Computed values

With r2SCAN, we obtain for HfMoGe [P-62m] a cell volume per atom of 17.1 Å^3/atom.
Calculations on hexagonal CeB2 [P6/mmm, hexagonal] with r2SCAN yield a cell volume per atom of 12.3 Å^3/atom.
With r2SCAN+D4, we obtain for triclinic ThTe2Br2 [P-1, triclinic] a cell volume per atom of 37.2 Å^3/atom.
With r2SCAN+rVV10, we obtain for beta-gallium(II) selenide a cell volume per atom of 24.5 Å^3/atom. As measured, it has a volume of 24.13 Å³/atom (diffraction).